Calculations on Zr6Co4AgAu (space group I4/mmm) (+1% uniaxial strain along [001]) with PBEsol yield a volume per atom of 16.7 Å3/atom.
Calculations on La3YLu2O9 (space group P3m1) with PBEsol yield a volume per atom of 14.4 Å3/atom.
Calculations on Al3Co4Nb2 (space group P-3m1) with PBEsol yield a volume per atom of 13.0 Å3/atom.
Calculations on In2AlCu3Co6 (space group C2/m) with PBEsol yield a volume per atom of 12.3 Å3/atom.
Calculations on ordered Sn0.5Ge1.5Pb3 (space group I-4m2) (+3% biaxial strain in the (001) plane) with PBEsol yield a volume per atom of 35.4 Å3/atom.
Calculations on BiBaCs (space group P4/nmm) (at 3 GPa) with PBEsol yield a volume per atom of 43.9 Å3/atom.
With PBEsol, we obtain for TaNbO5 (space group Pm) a volume per atom of 13.8 Å3/atom.
When unstrained Si (Fd-3m) is measured, the volume is 20.02 Å³/atom (300 K, diffraction). With AM05, we obtain for Si (space group Pm-3m) (+0.75% biaxial strain in the (001) plane) (remark: doubtful: the k-mesh, or the interpolation on it, may be too coarse) a volume per atom of 16.0 Å3/atom.
Calculations on NiPtCoFe3 (space group P4mm) with EAM (force field) (remark: doubtful: it relaxed to a cell whose proportions differ from the given one's by over 8%) yield a volume per atom of 11.6 Å3/atom.
With r2SCAN, we obtain for VNbTi2Si4 (space group Pmmm) (-1.5% biaxial strain in the (010) plane) a volume per atom of 14.2 Å3/atom.
Calculations on ilmenite-type VCuO3 (space group R-3) with r2SCAN yield a volume per atom of 9.9 Å3/atom.
Calculations on NaF5 (space group I41/amd) (at 10 GPa) with r2SCAN yield a volume per atom of 10.7 Å3/atom.
With r2SCAN, we obtain for VWO4 (space group I41md) (+3% uniaxial strain along [100]) a volume per atom of 10.6 Å3/atom.
Calculations on Ge5C3 (space group P-43m) with SCAN yield a volume per atom of 14.4 Å3/atom.
With MACE-MPA-0 (machine-learned potential), we obtain for VMnNaF6 (space group P312) a volume per atom of 14.7 Å3/atom.
With SevenNet-l3i5 (machine-learned potential), we obtain for SnSc2CdO6 (space group R3) a volume per atom of 12.7 Å3/atom.